Simulation summary

PBE+D3(BJ) gives a sheet of S₂V a vacuum work function of 5.9 eV.
Measurements on AsMgNa (P4/nmm) find a volume of 23.18 Å³/atom (diffraction). PBEsol gives AsMgNa [P4/nmm] a V/N of 23 A^3/atom.
PBEsol gives ordered InP₀.₅Sb₀.₂₅As₀.₂₅ [Pmm2] (superlattice period 1 + 1) a formation energy from the elements of -0.1 eV atom⁻¹.
PBE+D3(BJ) gives a sheet of MoSeTe (bilayer, parallel stacking, Te over Se) (remark: doubtful) an electron affinity χ of 4.7 eV.
PBE gives PdCuSn2 [Pmma] a V/N of 20 A^3/atom.
r2SCAN predicts that a sheet of HfSeTe (two monolayers stacked with a 180° twist, tellurium above hafnium) has a vacuum work function of 4.9 eV.
PBE+D3(BJ) predicts that a sheet of HfSe₂ (untwisted bilayer, Se over a subsurface Se site of the other layer) has an ionization potential of 5.4 eV.
LDA predicts that C₂NbZr [P4/mmm] has a V/N of 12 A^3/atom.
TPSS gives a sheet of Te₂W (parallel-stacked bilayer, Te on top of Te) an electron affinity χ of 3.6 eV.
r2SCAN predicts that CGaY₃ [Pm-3m] has a formation energy from the elements of -0.7 eV atom⁻¹.
PBE predicts that ordered Hg₀.₅Zn₀.₅Se₀.₅S₀.₅ [R3m] (superlattice period 4 + 4) has a formation energy from the elements of -0.4 eV atom⁻¹.
mBJ predicts that Ga2ScAlAs4 [Pm] (1 + 1 superlattice) has a calculated band-gap energy of 1.4 eV.
PBEsol gives ordered AgTa₀.₅Nb₀.₅O₃ [R32] (superlattice period 2 + 2) a m_e* of 0.45 mₑ.
PBE+D3(BJ) gives a sheet of CdCl₂ (two monolayers stacked with a 180° twist, chlorine above cadmium) an ionization potential of 8.0 eV.
r2SCAN+D4 predicts that ordered Ga₀.₅Al₀.₅Sb [P3m1] has a calculated band-gap energy of 0.5 eV.
r2SCAN predicts that ordered Mg₀.₅Cd₀.₅GeAs₂ [P222₁] (superlattice period 2 + 2) has a formation energy from the elements of -0.3 eV atom⁻¹.